DFT results

When ZnS (phase not stated) is measured, the cohesive energy is 3.19 eV per atom. When ZnS (α, hexagonal, P63mc) is measured, the density is 3.98 g/cm³. According to r²SCAN, ZnS (P3m1) has a formation energy relative to the convex hull of 0.0 meV/atom, an energy of cohesion of 3.19 eV/atom and a density ρ of 4.13 g/cc.
As measured, Sb2Te3 (R-3m) has a cohesive energy of 2.53 eV per atom (heats of formation) and a formation enthalpy of -59.05 kJ/mol (powder, 298 K, EMF with glycerol electrolyte). As measured, Sb2Te3 (tetradymite, R-3m) has a density of 6.44 g/cm³. According to r2SCAN+rVV10, Sb2Te3 (P-3m1) has a formation energy relative to the convex hull of 0.0 meV/atom, an energy of cohesion of 2.75 eV/atom, a density ρ of 6.23 g/cc and a formation energy E_f calculated with spin–orbit coupling (SOC) of -0.120 eV/atom.